Task: estimate the GLLB-SC result for a sheet of InGaS2 (+0.5% uniaxial strain along a shortest lattice vector) (remark: doubtful).
Answer: harmonic mean of the directional hole effective masses 3.707 m₀

Q: What does r2SCAN give for a sheet of HfSnS2Se2?
A: The a is 3.713 angstrom, the length of lattice vector b is 6.556 angstrom, the ⟨d$_{NN}$⟩ is 2.604 angstrom and the thickness t measured between outermost atomic centres is 3.191 angstrom.

Task: estimate the PBE result for HgIn (P-6m2).
Answer: mass per unit volume 9.645 g/cc, ⟨d$_{NN}$⟩ 3.211 angstrom, a 3.568 angstrom, c-axis length 4.925 angstrom and Hg-site bond length averaged over the 12 nearest neighbours 3.389 angstrom

Task: estimate the rigid-ion Morse (force field) result for ordered Ba$_{0.5}$Sr$_{0.5}$ZrO$_{3}$ (Pmm2, #25) (+1.5% equibiaxial strain in (001)) (remark: doubtful).
Answer: strain energy per atom 8.335 meV per atom and ⟨σ$_{∥}$⟩ (tension positive) 5.860 GPa

Q: What does HSE06 give for Sb$_{2}$Sr$_{2}$CaZn$_{2}$O$_{8}$ (I4/mmm, #139)?
A: The calculated electronic band gap is 0.0 eV.

Task: estimate the MS2 result for ZrTaC (R3m, #160).
Answer: mean density of states in a window of roughly ±0.2 eV centred on E$_{F}$ 0.610 states/eV per atom and avg. Fermi velocity v$_{F}$ 4.157 10⁵ m/s

Q: What does PBEsol give for ThGa$_{2}$ (P6/mmm, #191) (+1.5% equibiaxial strain in (0001))?
A: The volume per atom is 22 Å^3/atom.
Experimentally, unstrained ThGa2 (P6/mmm) has a volume of 22.17 Å³/atom (diffraction).

Task: estimate the PBE result for ordered Ga$_{0.5}$Al$_{0.5}$Bi (P3m1, #156) (lattice parameters set to GaAlSb$_{2}$ values).
Answer: lowest ω$_{opt}$(Γ) (< 0 if imaginary) 13.04 1/cm

Q: What does HSE06@PBE give for gallium phosphide (+1.2% equibiaxial strain in (001))?
A: The calculated direct band gap is 2.235 eV.
As measured, unstrained GaP (F-43m) has a smallest direct gap of 2.78 eV (E0 end point of the alloy series).

Q: What does PBE give for SnHfTe4 (I-4, No. 82)?
A: The volume per atom is 41 Å^3/atom.

Task: estimate the PET-OMat-S+D3(BJ) (machine-learned potential) result for sulfur (P3$_{1}$21, #152) (remark: without LO-TO splitting).
Answer: highest optical phonon frequency at Γ 455 1/cm
As measured, S (orthorhombic (rhombic), Fddd) has a highest zone-centre phonon of 473 cm⁻¹ (polycrystal, 300 K, Raman-active Ag internal mode, Raman scattering).

Q: What does PBEsol give for a two-dimensional structure of WAsBr (biaxially strained in plane by -0.5%)?
A: The WF is 4.5 eV.

Task: estimate the PET-OMat-S (machine-learned potential) result for sphalerite (zinc sulphide).
Answer: energy per atom referenced to the P63mc structure -0.30 meV per atom

Task: estimate the LDA result for Zn$_{4}$WO$_{7}$ (F-43m, #216) (+2% biaxial (111) strain at constant perpendicular cell length).
Answer: calculated electronic band gap 2.6 eV

Task: estimate the PBE+D3 result for ordered In$_{0.5}$Al$_{0.5}$As$_{0.5}$Sb$_{0.5}$ (P3m1, #156).
Answer: E$_{form}$ -0.2 eV atom⁻¹

Q: What does PBE give for NaAgClBr (R3m, #160) (+1% equibiaxial strain in (0001)) (remark: without LO-TO splitting)?
A: The highest optical phonon frequency at Γ is 152 1/cm.

Q: What does PBE give for B2 rubidium fluoride?
A: The mass per unit volume is 4.210 g/cc, the ⟨d$_{NN}$⟩ is 2.991 angstrom, the a is 3.454 angstrom and the minimum distance from Rb to any other atom is 2.991 angstrom.
Experimentally, RbF (NaCl structure, Fm-3m) has a density of 3.8665 g/cm³.

Q: What does PBEsol+D3(BJ) give for ordered Mg$_{0.4}$Hg$_{0.6}$S$_{0.2}$Te$_{0.8}$ (Cm, #8) (remark: doubtful: the gap is so narrow that the bands may be inverted)?
A: The harmonic mean of the directional hole effective masses is 0.087 m₀.

Q: What does AM05 give for wurtzite InSb (P63mc) (-2% biaxial strain in the (0001) plane) (remark: without LO-TO splitting)?
A: The highest optical phonon frequency at Γ is 185 1/cm.
In the lab, unstrained InSb (F-43m) shows a highest zone-centre phonon of 184.8 cm⁻¹.

Task: estimate the PBE result for CoFe (Cmmm, #65).
Answer: E$_{form}$ 0.0 eV atom⁻¹

Q: What does PBE give for In$_{2}$NSb (Pmn2$_{1}$, #31)?
A: The mean density of states in a window of roughly ±0.2 eV centred on E$_{F}$ is 0.206 states/eV per atom.

Task: estimate the r2SCAN+rVV10 result for GeSi$_{2}$O$_{6}$ (C222, #21) (at 9 GPa).
Answer: calculated direct band gap 5.178 eV

Q: What does revPBE give for ordered Ga$_{0.5}$Al$_{0.5}$P (P-4m2, #115)?
A: The harmonic mean of the directional hole effective masses is 0.278 m₀.

Q: What does MACE-MPA-0 (machine-learned potential) give for TiTaNbC3 (P3m1) (remark: without LO-TO splitting)?
A: The highest optical phonon frequency at Γ is 651 1/cm.